According to AM05, GdPdBi in F-43m has a C33 of 138 GPa, a C44 of 39.7 GPa and a C66 of 39.7 GPa.

According to vdW-DF3-opt2, CaZn2 in Imma has a C33 of 71.8 GPa, a C44 of 22.4 GPa and a C66 of 16.6 GPa.

According to r2SCAN+D3, Er in P63/mmc has a C33 of 91.9 GPa, a C44 of 31.9 GPa and a C66 of 30.4 GPa. Experiment gives it a C33 of 84.7 GPa (295 K, measured values compiled by Hearmon) and a C44 of 27.4 GPa (single crystal).

At the SCAN level, orthorhombic CaZrO3 in Pnma shows a C33 of 283 GPa, a C44 of 85.6 GPa and a C66 of 96.1 GPa.

According to LAK, gamma-CuI in F-43m has a C33 of 51.0 GPa, a C44 of 18.4 GPa and a C66 of 18.4 GPa. In the lab, it shows a C44 of 18.2 GPa (sphalerite).

According to SCAN, MgAgAs-type ErPdSb has a C33 of 175 GPa, a C44 of 58.9 GPa and a C66 of 58.9 GPa.

At the DFT (PBE) level, CdSb in Pbca shows a C33 of 63.2 GPa, a C44 of 13.0 GPa and a C66 of 18.7 GPa.

At the revPBE+D3 level, EuIrGe3 in I4mm shows a C33 of 176 GPa, a C44 of 43.5 GPa and a C66 of 46.4 GPa.

At the optB86b-vdW level, CsCl-type TlBr in Pm-3m shows a C33 of 42.4 GPa, a C44 of 10.4 GPa and a C66 of 10.4 GPa. Experimentally, it has a C44 of 7.54 GPa (cubic, single crystal, 298 K).

According to PBE+D3, half-Heusler ErPdBi has a C33 of 142 GPa, a C44 of 43.9 GPa and a C66 of 43.9 GPa.

According to rVV10, LiCrGe2O6 pyroxene has a C33 of 162 GPa, a C44 of 54.1 GPa and a C66 of 62.0 GPa.

According to SCAN, CsCl-type LaAg in Pm-3m has a C33 of 83.3 GPa, a C44 of 23.0 GPa and a C66 of 23.0 GPa. As measured, LaAg (Pm-3m) has a C44 of 20.9 GPa (270 K, elastic constant measurement).

According to r2SCAN+rVV10, Ti4Ni2O in Fd-3m has a C33 of 310 GPa, a C44 of 104 GPa and a C66 of 104 GPa.

At the r2SCANh level, rock salt BaS shows a C33 of 98.6 GPa, a C44 of 19.5 GPa and a C66 of 19.5 GPa.

At the PBE0 level, spinel Co3O4 shows a C33 of 328 GPa, a C44 of 123 GPa and a C66 of 123 GPa.

At the HSE06+D3 level, tetragonal CsPb2Br5 shows a C33 of 20.1 GPa, a C44 of 11.6 GPa and a C66 of 18.8 GPa.